{"compound": "KRbLi2Cd2O4", "space_group": "Cm, no. 8", "method": "DFT-PBEsol", "hole mass (harmonic mean over directions) [m_e]": 0.928, "shear modulus (Hill average) [GPa]": 31.07, "Young's modulus (Hill average) [GPa]": 79.97, "highest zone-centre vibration of the computed cell [cm⁻¹]": 498.4, "energy of mixing from RbLiCdO2 and KLiCdO2 in the P3m1 structure [meV/atom]": 3.762, "Poisson's ratio (Hill average)": 0.287}
{"compound": "BeCu2GeTe3Se", "space_group": "P1, no. 1", "method": "GW (G0W0 from r2SCAN)", "theoretical band gap [eV]": 0.54}
{"compound": "10H-SiC", "space_group": "P3m1", "method": "HSE06+BSE", "refractive index at 589 nm with excitons": 2.643, "experiment": "SiC (hexagonal, P63mc): refractive index = 2.7 (visible light)"}
{"compound": "In2Al2AsP3", "space_group": "P-4m2", "method": "DFT-PBEsol", "bulk modulus [GPa]": 73}
{"compound": "AgZrSe2", "space_group": "P-3m1, no. 164", "method": "DFT-PBEsol", "lowest optical phonon at the zone centre (negative if imaginary) [cm⁻¹]": 66.27}
{"compound": "SrPb3S4", "space_group": "R-3m, no. 166", "system": "+0.5% uniaxial strain along [1-100]", "method": "DFT-r2SCAN", "lowest optical phonon at the zone centre (negative if imaginary) [cm⁻¹]": 32.55}
{"compound": "La10CuAu", "space_group": "I4/mmm, no. 139", "method": "DFT-HSE06", "density of states within about 0.4 eV of the Fermi level [states/eV per atom]": 1.231}
{"compound": "nickel monoaluminide (NiAl)", "space_group": "Pmmn, no. 59", "method": "HSE12s", "lowest optical phonon at the zone centre (negative if imaginary) [cm⁻¹]": 109.0}
{"compound": "Ca2CuO4", "space_group": "I4/mmm, no. 139", "method": "MACE-MPA-0 (machine-learned potential)", "remark": "without LO-TO splitting", "top optical phonon [cm⁻¹]": 521}
{"compound": "HfMoZrCN2", "space_group": "Cmcm, no. 63", "method": "PET-OMat-S (machine-learned potential)", "elastic Debye temperature [K]": 554.0}
{"compound": "SrMg4O5", "space_group": "C2/m, no. 12", "method": "DFT-HSE06", "theoretical band gap [eV]": 5.04}
{"compound": "hexagonal trilithium phosphide", "system": "at 12 GPa", "method": "MACE-MPA-0 (machine-learned potential)", "volume [Å³ per atom]": 12.0, "experiment": "Li3P (P63/mmc) at ambient pressure: volume = 14.63 Å³/atom (167 K, diffraction)"}